In experiments on unstrained ZnGa2Se4 (I-4), the highest zone-centre phonon is 259 cm⁻¹ (room-temperature Raman). Calculations on defect chalcopyrite ZnGa2Se4 in I-4 (-1% biaxial strain in the (001) plane) with PBEsol (remark: without LO-TO splitting) yield a highest zone-center phonon of 258 cm-1.